Formula & Space group & System & Functional & Result & experiment \\
\hline
ordered In$_{0.8}$Ga$_{0.2}$As$_{0.2}$Sb$_{0.8}$ & R3m & (11-20) slab, t$_{film}$ = 6.7 Å & PBEsol & computed minimum direct energy gap 0.453 eV & - \\
Au3Ag4 & C2/m & - & PBEsol & density of states within about 0.2 eV of the Fermi energy 0.265 states/eV per atom & - \\
Al$_{7}$Cu & P4/mmm & lithium substituting for copper, 1 of 4 replaced & PBEsol & substitutional energy -0.05 eV & - \\
tungsten dichloride dioxide & Cc & atomically thin sheet, 1 monolayer & HSE06 & computed band gap 3.32 eV & bulk WO2Cl2 (Cc): band gap 2.8 eV (UV-vis diffuse reflectance) \\
GeO$_{5}$Sc$_{2}$ & C2/c & neutral vacant oxygen site (site 5 of 8), 48 atoms per supercell, pure elements as reference & PBEsol & defect formation energy 4.21 eV & - \\
ordered WVS2.5Te1.5 & Pm & - & rev-vdW-DF2 & 589 nm reflectivity 41.49 %; optical constant n at 589 nm 3.921; extinction coefficient at 589 nm 1.608; optical constant n at 193 nm 1.591; extinction coefficient at 193 nm 1.844 & - \\
Ag$_{2}$Au$_{3}$In$_{3}$ & P6$_{3}$/mcm & (10-11) slab, t$_{film}$ = 11.0 Å & HSE06 & computed band gap 0.00 eV & - \\
tetragonal SRO & I4/mcm & cadmium substituting for ruthenium, 1 of 8 replaced & LDA & density of states within about 0.4 eV of the Fermi energy 0.622 states/eV per atom; spin polarisation near the Fermi level 0.86 %; net spin magnetic moment per cell 10.41 μB; maximum local spin moment 1.420 μB & - \\